Calculated properties

r²SCAN gives SrSi2 in P6/mmm an E_f of -0.4 eV/atom. Experimentally, SrSi2 (I41/amd) has a formation enthalpy of -120.9 kJ/mol (298 K, Knudsen effusion mass spectrometry and weight loss).
GGA-PBEsol gives orthorhombic BaTaNbO6 in Pmc2_1 an E_f of -3.0 eV/atom.
GGA-PBEsol predicts that rhombohedral BaMgTa2O6 in R3 has an E_f of -2.7 eV/atom.
r²SCAN gives orthorhombic Ba2Pd2Pb in Immm an E_f of -0.6 eV/atom.
r2SCAN+rVV10 gives inverse perovskite Ba3PbO in Pm-3m an E_f of -1.6 eV/atom.
r2SCAN+rVV10 gives orthorhombic ZrO2 in Pnma an E_f of -3.8 eV/atom. In experiments on ZrO2 (monoclinic, P21/c), the formation enthalpy is -261.5 kcal/mol (298 K).
r²SCAN predicts that tetragonal Na2MgTiS4 in I-4 has an E_f of -1.5 eV/atom.
r2SCAN+rVV10 predicts that orthorhombic KAu in Cmcm has an E_f of -0.3 eV/atom.
optB86b-vdW gives orthorhombic GeBr2 in Pnnm an E_f of -0.5 eV/atom.
r²SCAN predicts that tetragonal NaCa2Sn2Bi in P4/mmm has an E_f of -0.5 eV/atom.
r²SCAN gives tetragonal BaIr2Si2 in I4/mmm an E_f of -0.9 eV/atom.
r2SCAN+rVV10 predicts that TlFeO2 in I-42d has an E_f of -1.3 eV/atom.
r2SCAN+rVV10 gives cubic ZrSn in F-43m an E_f of 0.6 eV/atom.
r2SCAN+rVV10 gives orthorhombic RbSbBr4 in Pnna an E_f of -1.1 eV/atom.
GGA-PBEsol gives ThOsI in P-3m1 an E_f of -0.7 eV/atom.
r²SCAN predicts that tetragonal Zr3Si2 in P4/mbm has an E_f of -0.9 eV/atom. In the lab, it shows a formation enthalpy of -92 kcal/mol (tetragonal).
r²SCAN gives monoclinic LiCdBSe3 in Cc an E_f of -0.6 eV/atom.
r2SCAN+rVV10 predicts that orthorhombic Al5AsO9 in Cmc2_1 has an E_f of -3.0 eV/atom.
GGA-PBEsol gives CaNiGe in Pnma an E_f of -0.6 eV/atom.
r²SCAN predicts that trigonal In2Se3 in P31m has an E_f of -0.6 eV/atom. Measurements on In2Se3 (phase not stated) find a formation enthalpy of -345.6 kJ/mol (298 K).
r²SCAN predicts that YAlSi in I41md has an E_f of -0.7 eV/atom.
GGA-PBEsol gives tetragonal NdRe6Si2 in I4/mmm an E_f of -0.3 eV/atom.
r²SCAN predicts that Li7Cu5Ta4O16 in P2 has an E_f of -2.2 eV/atom.
r²SCAN gives monoclinic BeTiO3 in Cc an E_f of -3.1 eV/atom.